Calculations on Na8AuSc7O16 (C2/m) with DFT-r2SCAN yield a volume per atom of 11.9 A^3/atom. Calculations on In2Ti5N4 (R-3m, rhombohedral) with DFT-r2SCAN yield a volume per atom of 12.4 A^3/atom. With DFT-r2SCAN, we obtain for Mg2HfNb6O11 (P-3m1, trigonal) a volume per atom of 12.1 A^3/atom. With r2SCAN+rVV10, we obtain for La3AsS3 (R3c, rhombohedral) a volume per atom of 24.6 A^3/atom. With r2SCAN+rVV10, we obtain for IrB2 (P6_3/mmc, hexagonal) a volume per atom of 9.4 A^3/atom. Calculations on LiNbO3-type MgTiO3 with DFT-r2SCAN yield a volume per atom of 10.2 A^3/atom. Experimentally, MgTiO3 (R-3) has a volume of 10.25 Å³/atom (diffraction). Calculations on Ag2CrO5 (C2/m, monoclinic) with DFT-r2SCAN yield a volume per atom of 15.6 A^3/atom. Calculations on Co3Se8 (R-3, rhombohedral) with DFT-r2SCAN yield a volume per atom of 18.1 A^3/atom.